DFT results

hybrid DFT (HSE06) gives CuMnO2 [P-1] (+1% uniaxial strain along [100]) a maximum atom-resolved spin moment of 3.765 μB. As measured, unstrained CuMnO2 (triclinic low-temperature crednerite (C-1 setting), P-1) has an ordered moment of 3.03 μB (for Mn, 4 K, neutron powder diffraction). DFT (r2SCAN) predicts that MnHg<sub>3</sub>Se<sub>4</sub> [P-43m] (AFM, alternating (001) planes) has a maximum atom-resolved spin moment of 4.349 μB and a total energy relative to the ferromagnetically initialized calculation of -10.59 meV per Mn atom. HSEsol gives GdNiO<sub>2</sub> [P4/mmm] (under an applied pressure of 4 GPa) a maximum atom-resolved spin moment of 6.974 μB. HSE06+D3(BJ) gives Re2VS4Te2 [P3m1] a maximum atom-resolved spin moment of 1.256 μB. HSEsol gives Sb<sub>4</sub>MnSe<sub>8</sub> [R-3m] a maximum atom-resolved spin moment of 4.294 μB. PBEsol+U+SOC gives KGdTe<sub>2</sub> [R-3m] a maximum atom-resolved spin moment of 6.850 μB and a max. abs. orbital moment on a single atom of 0.004 μB. DFT (LDA) predicts that BaCrF<sub>6</sub> [R-3m] (AFM, alternating (10-10) planes) has a maximum atom-resolved spin moment of 1.814 μB. hybrid DFT (HSE06) gives TiMnCrO6 [P312] (+3.6% shear strain between [0001] and [1-100]) (remark: not the ground state) a maximum atom-resolved spin moment of 2.910 μB. BLYP predicts that Cs2NaMnH6 [P-3m1] (spins 120° spiral) has a maximum atom-resolved spin moment of 2.035 μB and an energy relative to the solution from a ferromagnetic initial guess of -0.537 meV per Mn atom. hybrid DFT (HSE06) predicts that NaFeH3 [P63/mmc] (spins up-up-down-down) has a maximum atom-resolved spin moment of 0.000 μB. SCAN gives FeNiMn2O6 [R3] (remark: not the ground state) a maximum atom-resolved spin moment of 3.863 μB. HSEsol gives Cs<sub>4</sub>MoS<sub>4</sub> [P-43m] (with the lattice vectors of Rb<sub>4</sub>MoS<sub>4</sub>) a maximum atom-resolved spin moment of 1.492 μB. DFT-PBEsol gives BaAl<sub>2</sub>V<sub>2</sub>O<sub>8</sub> [P-3] (with the lattice vectors of BaAl<sub>2</sub>Zr<sub>2</sub>O<sub>8</sub>) a maximum atom-resolved spin moment of 0.926 μB. DFT (r2SCAN) predicts that CaInVF<sub>6</sub> [P312] (+1% [0001] uniaxial strain) has a maximum atom-resolved spin moment of 1.856 μB, an E<sub>strained</sub> − E<sub>unstrained</sub> of -0.091 meV atom⁻¹ and a σ (uniaxial, tension positive) of 0.161 GPa. hybrid DFT (HSE06) predicts that Sr<sub>4</sub>CrFeO<sub>6</sub> [C2/m] (-1.6% [001] uniaxial strain) has a maximum atom-resolved spin moment of 3.498 μB. DFT (r2SCAN) predicts that RaIrPtO6 [P312] has a maximum atom-resolved spin moment of 1.357 μB. vdW-DF-C09 predicts that BaRhSbO<sub>6</sub> [P-31c] has a maximum atom-resolved spin moment of 0.967 μB. hybrid DFT (HSE06) gives FePtF<sub>6</sub> [P-31c] a maximum atom-resolved spin moment of 4.226 μB. r²SCAN+rVV10 gives V2MoSe2Te4 [P3m1] (on the lattice of Nb2MoSe2Te4) a maximum atom-resolved spin moment of 1.195 μB. WC gives beta-chromium(III) phosphate [Cmcm] (moments aligned ferromagnetically) a maximum atom-resolved spin moment of 2.341 μB. As measured, CrPO4 (β, CrVO4 type, Cmcm) has an ordered moment of 2.5 μB (for Cr, neutron diffraction). TM predicts that AlVNb2O8 [Cm] (spins alternating (010) planes) has a maximum atom-resolved spin moment of 1.708 μB. DFT-PBEsol predicts that Fe<sub>3</sub>CoNi<sub>4</sub> [C2/m] has a maximum atom-resolved spin moment of 2.610 μB. DFT-PBEsol gives Ru2Pt4CoCu [C222] (remark: doubtful) a maximum atom-resolved spin moment of 1.467 μB. hybrid DFT (HSE06) predicts that Ba<sub>2</sub>RuBiO<sub>6</sub> [Fm-3m] (remark: not the ground state) has a maximum atom-resolved spin moment of 2.201 μB.